NaB3O3(OH)4 (C2/c): theory against experiment

Density
- calculated, r2SCAN meta-GGA: 2.08 g/cm³
- measured: 2.03 g/cm³ (ameghinite, single crystal)
- measured: 2.037 g/cm³ (ameghinite, single crystal, calculated from X-ray cell)

Volume
- calculated, r2SCAN meta-GGA: 9.13 Å³/atom
- measured: 9.30 Å³/atom (diffraction)